First-principles data

PBEsol predicts that a neutral Se-site vacancy (VSe) in a sheet of GaSe (supercell size: 36 atoms, chemical potential limit: Ga-rich) has a defect formation energy of 1.62 eV.
PET-OMAD-S (machine-learned potential) predicts that VWN2 (space group Imm2, orthorhombic) has a bulk modulus of 346 GPa.
r²SCAN predicts that the (110) surface of WGeSi (space group I4mm, tetragonal) (thickness t = 7.0 Å) has a calculated band gap of 0.00 eV.
PBEsol gives a neutral Ni vacancy (site 2 of 2) in PdNiGeSi (space group Pm) (32-atom cell, from the pure elements) a defect formation energy of 1.46 eV.
Experiment gives Ni (fcc, Fm-3m) a vacancy formation energy of 1.6 eV (monovacancy, quenching). LDA gives a neutral Ni vacancy in Ni (space group Fm-3m) (27-atom cell, from the pure elements) a defect formation energy of 1.78 eV.
PBE predicts that the (110) surface of chalcopyrite CdGeAs2 (thickness t = 8.4 Å) has an ionization potential of 4.87 eV.
PBEsol gives a sheet of α-PtO2 (space group P-3m1, trigonal) (1L) (remark: doubtful) a hole mass (harmonic mean over directions) of 2.723 m_e.
LDA predicts that the (11-20) surface of CoRu (space group R-3m, rhombohedral) (thickness t = 5.2 Å) has a density of states within about 0.2 eV of the Fermi level of 1.677 states/eV per atom, a spin polarisation near the Fermi level of 0.67 % and a largest spin moment on one atom of 1.407 μB.
PBEsol predicts that Na4SiGeO6 (space group Cm, monoclinic) has a hole mass (harmonic mean over directions) of 3.810 m_e.
HSE06@PBE gives a sheet of ordered WSe1.5S0.5 (space group Cm, monoclinic) (2 ML) a calculated smallest direct gap of 1.975 eV.
r²SCAN gives ordered Ge0.1Si0.9 (space group Cm, monoclinic) a lattice constant a of 12.81 Å, a lattice constant b of 3.864 Å and a lattice constant c of 9.462 Å.
LDA predicts that C incorporated on the N sublattice (CN) in GaBNP (space group P-6m2, hexagonal) (site fraction 1/9) has a calculated gap between filled and empty levels of 0.152 eV.
PBE+D3(BJ) predicts that a sheet of Bi2Te2Se (space group R-3m, rhombohedral) (2 ML) has an ionization potential of 5.07 eV.
PBE gives MnFe3Co4B4 (space group Amm2, orthorhombic) a density of states within about 0.4 eV of the Fermi level of 0.853 states/eV per atom, a spin polarisation near the Fermi level of -19.53 % and a largest spin moment on one atom of 1.805 μB.
PBEsol predicts that a neutral Al vacancy in wurtzite AlP (space group P63mc) (48-atom cell) has a mean outward shift of the defect site's first shell of neighbours of -0.118 Å and a largest shift of a host atom of 0.133 Å.
WC predicts that CsKAgBiI5Br (space group Imm2, orthorhombic) (remark: doubtful: it includes the strain energy of another functional's geometry) has an energy of formation of -1.01 eV per atom.
LDA predicts that a sheet of MoSeTe (space group P63mc, hexagonal) (2 ML) (remark: doubtful) has an ionization potential of 4.48 eV.
r²SCAN gives 4H-Au (space group P63/mmc, hexagonal) a density of states within about 0.4 eV of the Fermi level of 0.274 states/eV per atom.
PET-OMat-S+D3(BJ) (machine-learned potential) predicts that neutral interstitial H (H_i) in ordered In0.5Ga0.5N (space group P3m1, trigonal) (biaxially strained by -1% in the (0001) plane (ordered-cell indices), supercell of 36 atoms, chemical potentials of the pure elements) has a defect formation energy of 0.63 eV.
PBE gives a (10-10) film of HfSi (about 13 Å thick) a density of states within about 0.2 eV of the Fermi level of 0.266 states/eV per atom.
As measured, PdCoO2 (R-3m) has a = 2.83, c = 17.73 Å (3R delafossite, 300 K). LDA predicts that PdCoO2 delafossite has a lattice constant a of 2.785 Å, a lattice constant c of 17.52 Å, a density of 8.354 g/cm³, a mean distance to the nearest neighbour of 1.893 Å and a shortest distance between two atoms of 1.866 Å.
PBE predicts that Y4Ti3NiO12 (space group P-1, triclinic) (remark: not the ground state) has an energy of formation of -3.05 eV per atom.
r²SCAN predicts that the (001) surface of CuAl4 (space group C2/m) (5.9 Å film) (remark: doubtful: it includes the strain energy of another functional's geometry) has a surface energy of 1.11 J/m².
PBE predicts that a (11-20) film of CaMg (about 7 Å thick ({110} on the underlying cubic axes), with Sr for the outermost Ca) has a density of states within about 0.2 eV of the Fermi level of 1.011 states/eV per atom.
PBE gives FeNi2 (space group I4/mmm, tetragonal) a density of states within about 0.2 eV of the Fermi level of 0.814 states/eV per atom, a mean Fermi velocity of 3.706 10⁵ m/s, a spin polarisation near the Fermi level of -57.23 % and a largest spin moment on one atom of 2.661 μB.
PBE gives the (11-20) surface of LuAuGe (space group P63mc, hexagonal) (thickness t = 6.7 Å) a density of states within about 0.2 eV of the Fermi level of 0.606 states/eV per atom.
LDA gives the (110) surface of Re2AlB2 (space group Cmmm, orthorhombic) (thickness t = 5.8 Å) a work function of 5.09 eV.
r²SCAN gives the (100) surface of tetragonal ZrO2 (thickness t = 9.0 Å) an ionization potential of 5.32 eV.
PBE gives InGaAlN3 (space group Cm, monoclinic) (remark: doubtful: it includes the strain energy of another functional's geometry) an energy of formation of -0.57 eV per atom.
PET-OMat-S (machine-learned potential) predicts that the (110) surface of diamond-cubic Sn (H-terminated 7.1 Å slab) has a surface energy relative to the bulk and H2 molecules of 0.402 J/m².
SevenNet-0 (machine-learned potential) gives the (001) surface of CoNiSi4 (space group C2/m, monoclinic) (thickness t = 12.8 Å) a surface energy of 1.20 J/m².
Measurements on Co (cubic close-packed (fcc), nanocrystalline, Fm-3m) find an ordered moment of 1.8 μB (film, 21.6 nm, for Co, 300 K, SQUID magnetometry). PBE predicts that β-Co has a density of states within about 0.2 eV of the Fermi level of 1.125 states/eV per atom, a mean Fermi velocity of 3.816 10⁵ m/s, a spin polarisation near the Fermi level of -73.45 % and a largest spin moment on one atom of 1.677 μB.